compound	symmetry	system	experiment	method	remark	result
ZrW3Si4	Pmm2, orthorhombic	uniaxial strain ε = -0.5% along [010]	-	PET-OMAD-S (machine-learned potential)	-	total energy per atom referenced to zero strain 0.165 meV atom⁻¹; tension-positive uniaxial stress -0.007 GPa
Au2Al2Se3Te	C2, monoclinic	-	-	HSE06	-	calculated E_gap 1.72 eV
In2Al2As3Sb	R3m	-	-	PBEsol	-	E_f -0.21 eV atom⁻¹
Ge2Si3	Imm2	-0.5% uniaxial strain along [001]	-	PBEsol	-	V/N 21.0 Å³/atom
Pt3HgO6	Cmmm, orthorhombic	-	-	HSE06@PBE	-	calculated E_gap 0.98 eV
SrAl4	I4/mmm	+3% uniaxial strain along [001]	-	PET-MAD-S 1.6 (machine-learned potential)	-	total energy per atom referenced to zero strain 4.915 meV atom⁻¹; tension-positive uniaxial stress 2.383 GPa
BP	F-43m, cubic	keeping the BAs lattice	BP (F-43m): smallest direct gap 4.25 eV (film, photo- and electroreflectance)	GW (G0W0 from PBE)	-	calculated minimum direct band gap 4.130 eV
SnReS2Se2	P-6m2, hexagonal	-	-	PBE+D3(BJ)	-	mass per unit volume 6.979 g/cc; average nearest-neighbor distance 2.565 Å; cell parameter a 3.489 Å; c 11.90 Å; average distance from the Sn site to its 6 nearest neighbors 2.597 Å
ordered W0.5Mo0.5Se2	-	sheet	-	PBEsol	without LO-TO splitting	ω_max(Γ) 344 cm-1
Cu2GaScO4	P-3m1, trigonal	-	-	r2SCAN	-	calculated minimum direct band gap 2.057 eV
orthorhombic SiS2	-	-	a = 5.564 Å (structure determination, on the paper's own axes), density 2020 kg/m³ (298 K)	PBE+D3(BJ)	-	cell parameter a 5.403 Å; b 9.556 Å; c 5.527 Å; mass per unit volume 2.146 g/cc; average nearest-neighbor distance 2.140 Å; shortest Si nearest-neighbor distance 2.140 Å
SrInVO4	I4mm, tetragonal	under 7.5 GPa	-	SCAN	-	spin polarisation in the vicinity of the Fermi level 41.27 %; highest spin moment of any atom 1.268 μ_B
NbMnB4	Pmmm, orthorhombic	-	-	PBEsol	-	DOS near EF (about ±0.4 eV) 0.392 states/eV per atom; highest spin moment of any atom 1.983 μ_B
Zr2CN	R-3m, rhombohedral	-	-	revTPSS	doubtful: it includes the strain energy of another functional's geometry	E_f -1.50 eV atom⁻¹
24R-SiC	-	+1% biaxial (0001) strain at constant perpendicular cell length	-	PET-OMat-S (machine-learned potential)	-	total energy per atom referenced to zero strain 3.677 meV atom⁻¹; average in-plane stress (tensile positive) 5.491 GPa
Ca2SbH	P-6m2, hexagonal	under 6 GPa	-	r2SCAN	-	harmonic mean of the directional hole effective masses 1.017 m_0
ordered Sn0.25Si0.75	R3m, rhombohedral	uniaxial strain ε = -1.5% along [0001]	-	GFN1-xTB (tight binding)	without LO-TO splitting	ω_max(Γ) 471 cm-1
In2GaSbAs2	Imm2	-	-	revTPSS	-	E_f -0.15 eV atom⁻¹
Ti3Cu2Al2	I4mm, tetragonal	biaxially strained by -3% in the (001) plane	-	MACE-MPA-0 (machine-learned potential)	-	V/N 14.5 Å³/atom
NbMn6O12	R-3, rhombohedral	-	-	PBE+U	-	cell parameter a 9.203 Å; c 8.404 Å
Fe2CoPt2Ru3	Pmm2, orthorhombic	keeping the Fe2CoPt2Ni3 lattice	-	PW91	-	magnetic moment 0.64 Bohr magnetons per atom
rutile MgF2	P42/mnm, tetragonal	-	formation enthalpy -264 kcal/mol (298 K)	PBEsol	-	E_f -3.57 eV atom⁻¹
SnPb4CGe4	R3m	-	-	MS2	-	V/N 28.5 Å³/atom
AlGa5N6	P-6m2	-	-	PBE+D3(BJ)	doubtful	c 20.94 Å